DFT results

formula & symmetry & case & theory & remark & ionization potential (IP) [eV] & observed \\
\hline
MgBe2As2(11-20) & P-3m1, trigonal & 11.3 Å film & HSE06@PBE & - & 4.9 & - \\
BaSrCuO3(010) & Imm2, orthorhombic & 8.0 Å film & DFT-LDA & - & 3.6 & - \\
KSb2(010) & C2/m, monoclinic & 6.3 Å film & HSE06@PBE & - & 2.5 & - \\
PbGeS2 & - & sheet & r2SCAN meta-GGA & - & 4.6 & - \\
WMoSe4 & Pmma, orthorhombic & sheet, 1 layer & optB88-vdW & - & 5.6 & - \\
CdZn4S5 & R3m & (11-20) surface, 5.8 Å film & DFT (PBE) & - & 6.0 & - \\
TiO2(001) & Pnma, orthorhombic & 18.0 Å film & DFT (PBEsol) & - & 6.7 & TiO2 (P42/mnm): ionisation energy 7.36 eV (single crystal, (001) face, photoelectron spectroscopy) \\
ZnInAlS4 & R3m & (11-20) surface, 4.0 Å film & DFT (PBE) & - & 5.9 & - \\
Bi4SeTe5 & Pm & sheet, 2 layers & PBE0@PBE & doubtful & 5.7 & - \\
wurtzite ZnO(10-10) & P63mc, hexagonal & 11.2 Å film & DFT-LDA & - & 6.2 & ionisation energy 8 eV ((10-10) face) \\
BaNCSCl(010) & P21/m, monoclinic & 9.2 Å film & DFT (PBEsol) & - & 5.7 & - \\
Li2O & Fm-3m & (111) surface, 13.2 Å film & HSE06@PBE & - & 5.2 & - \\
zinc-blende InSb(110) & - & 14.1 Å film & DFT (PBE) & - & 4.5 & ionisation energy 4.84 eV (single crystal, (110) face, 1x1 surface) \\
Bi2Sb2SeTe5 & - & sheet & r2SCAN meta-GGA & doubtful & 5.4 & - \\
CsI3(001) & Pnma, orthorhombic & 10.1 Å film & DFT (PBE) & - & 5.9 & - \\
Mn2V2O7 & C2/m & (110) surface, 10.0 Å film & DFT (PBEsol) & - & 5.3 & Mn2V2O7 (phase not stated): ionisation energy 5.5 eV (film, n-type, undoped, UPS) \\